rev-vdW-DF2 gives Sn4SSe2Te in Pmmm (+4.5% shear strain between [001] and [010]) a strain energy of 2.290 meV atom⁻¹ and a stress in shear of 0.507 GPa.

GGA-PBE predicts that AsAuF<sub>4</sub> in No. 65 has a calculated E<sub>gap</sub> of 0.4 eV.

LDA gives a sheet of NbW2S6 (-1.2% uniaxial strain along a shortest lattice vector) a unit-cell parameter a of 3.148 Å, a lattice constant b of 16.62 Å, an average distance from each atom to its closest neighbor of 2.387 Å, a vertical height h between the lowest and highest atoms of 3.121 Å, a shortest bond length from Nb to its first coordination sphere of 2.412 Å and a distance from Nb to its farthest first-shell neighbor of 2.450 Å.

MACE-MPA-0+D3(BJ) (machine-learned potential) predicts that 4H-tin(IV) sulfide has an average volume per atom of 22 A^3/atom.

WC predicts that Cr3PtN in Pm-3m (no spin) has an electronic density of states near the Fermi level (within about 0.4 eV) of 1.310 states/eV per atom.

WC predicts that CaLiSb in No. 129 ((001) plane strained biaxially by +1%) (remark: without LO-TO splitting) has a maximum zone-center phonon frequency (no LO-TO splitting) of 393 cm⁻¹.

LDA (VWN) gives cubic perovskite lanthanum aluminum oxide (remark: doubtful: it includes the strain energy of another functional's geometry) an energy difference ΔE with respect to the R-3c phase of 2.35 meV atom⁻¹.

HSE06@PBE gives ordered CsPbCl<sub>1.5</sub>Br<sub>1.5</sub> in No. 115 a calculated minimum vertical band gap of 2.510 eV. Experiment gives CsPbCl1.5Br1.5 (alloy, Pnma) a band gap of 2.6 eV (diffuse reflectance).

r²SCAN gives Fe<sub>2</sub>ReSi in No. 225 (same cell size and shape as MnFe<sub>2</sub>Si) a magnetic moment per atom of 0.7 Bohr magnetons per atom.

GGA-PBEsol predicts that CoZn in No. 191 (in the ferromagnetic phase) (remark: doubtful: it includes the strain energy of another functional's geometry) has an E<sub>f</sub> of 0.2 eV atom⁻¹.

SevenNet-0 (machine-learned potential) gives HfNbTi2O8 in P422, tetragonal (-0.8% equibiaxial strain in (100)) (remark: doubtful: the cells may differ in a second way, such as a distortion that only some of them made, so their differences needn't come from the stated change) a strain energy of -1.760 meV atom⁻¹ and an average in-plane normal stress (+ tensile, − compressive) of -0.647 GPa.

PET-OMAD-S (machine-learned potential) gives ordered NbAs<sub>0.5</sub>P<sub>0.5</sub> in No. 8 (-1% uniaxial deformation along [100]) a strain energy of 0.893 meV atom⁻¹ and an applied uniaxial stress (σ > 0 for tension) of -1.699 GPa.

PBE+D3(BJ) predicts that PtS<sub>2</sub>Se<sub>2</sub>V in No. 6 has an E<sub>f</sub> of -0.5 eV atom⁻¹.

r²SCAN predicts that B27 titanium monosilicide (uniaxial [001] strain of +3%, laterally clamped) (remark: without LO-TO splitting) has a maximum zone-center phonon frequency (no LO-TO splitting) of 448 cm⁻¹.

PET-OMAD-S (machine-learned potential) predicts that PdPtTe<sub>2</sub> in No. 160 (remark: doubtful: it includes the strain energy of another functional's geometry) has an E<sub>f</sub> of -0.3 eV atom⁻¹.

GGA-PBE gives TaCrN2 in P-6 an electronic density of states near the Fermi level (within about 0.4 eV) of 0.432 states/eV per atom and a spin polarization near E<sub>F</sub> of 58.47 %.